First-principles data

Task: estimate the LDA result for anatase-type tin dioxide.
Answer: density 6.194 g/cm³, mean distance to the nearest neighbour 2.047 Å, lattice constant a 3.979 Å, lattice constant c 10.21 Å and mean distance from the Sn site to its 6 nearest neighbours 2.055 Å
In experiments on SnO2 (P42/mnm), the density is 6.95 g/cm³ (298 K).

Q: What does PBE give for marcasite-type nickel diantimonide (+2.4% biaxial strain in the (001) plane)?
A: The lattice constant a is 5.346 Å, the lattice constant b is 6.522 Å, the lattice constant c is 3.799 Å, the density is 7.577 g/cm³, the mean distance to the nearest neighbour is 2.602 Å and the shortest distance from Ni to its first shell of neighbours is 2.602 Å.
Measurements on NiSb2 (Pnnm) find a = 5.17, b = 6.31, c = 3.83 Å (on the paper's own axes). Measurements on unstrained NiSb2 (marcasite, Pnnm) find a density of 7.979 g/cm³ (298 K).

Task: estimate the PET-OMat-S (machine-learned potential) result for orthorhombic In4Ga4As3Sb5 in Pmm2, No. 25.
Answer: lowest optical phonon at the zone centre (negative if imaginary) 28.39 cm⁻¹

Task: estimate the rSCAN result for TaMoS4 in P-6m2 (+3% biaxial strain in the (0001) plane, other dimensions held).
Answer: density of states within about 0.2 eV of the Fermi level 0.409 states/eV per atom

Task: estimate the HSE06@PBE result for trigonal MgCd2ZnS4 in P3m1, No. 156 (+1% biaxial strain in the (0001) plane).
Answer: calculated band gap 2.63 eV

Task: estimate the PBEsol result for monoclinic Sb2ScAlO6 in C2/m, No. 12.
Answer: electron effective mass 0.23 m_e

Task: estimate the B3LYP result for trigonal ordered SnS1.25Se0.75 in P3m1, No. 156 (-4.5% biaxial strain in the (0001) plane, other dimensions held).
Answer: calculated smallest direct gap 1.598 eV
As measured, unstrained SnS1.25Se0.75 (alloy, P-3m1) has an optical gap of 1.71 eV (300 K, piezoreflectance).

Task: estimate the PBEsol result for orthorhombic Pb2FeO3 in Immm, No. 71.
Answer: magnetic moment 0.51 μB/atom

Task: estimate the PBEsol+D3 result for trigonal BeZn3S4 in P3m1, No. 156 (+2% biaxial strain in the (11-20) plane).
Answer: hole mass (harmonic mean over directions) 0.483 m_e

Q: What does PBEsol give for monoclinic Ca2VN3 in C2/c, No. 15 (at 2 GPa)?
A: The longest distance from N to its first shell of neighbours is 1.855 Å and the change in volume is -1.876 %.

Q: What does WC give for tetragonal Ba3HfPb2O9 in P4/mmm, No. 123 (remark: doubtful: it includes the strain energy of another functional's geometry)?
A: The formation energy is -2.32 eV/atom.

Task: estimate the PET-MAD-S 1.6+D3(BJ) (machine-learned potential) result for hexagonal GeSi4C7 in P-6, No. 174 (remark: doubtful: it relaxed to a cell whose proportions differ from the given one's by over 8%).
Answer: volume 13.8 Å³/atom

Q: What does PET-OMat-S (machine-learned potential) give for Ge2Bi2Te5 in Cm (-2.4% biaxial strain in the (001) plane)?
A: The volume is 33.1 Å³/atom.

Q: What does PET-MAD-S 1.6+D3(BJ) (machine-learned potential) give for trigonal HfGeS3Se in P3m1, No. 156 (remark: without LO-TO splitting)?
A: The highest zone-center phonon is 389 cm-1.

Task: estimate the PBE result for monoclinic RbFeTe2 in C2/c, No. 15 (+1.5% biaxial strain in the (100) plane, other dimensions held) (remark: doubtful).
Answer: electron effective mass 2.41 m_e

Q: What does PBEsol give for orthorhombic HfSn3O8 in Pmmm, No. 47?
A: The formation energy is -2.05 eV/atom.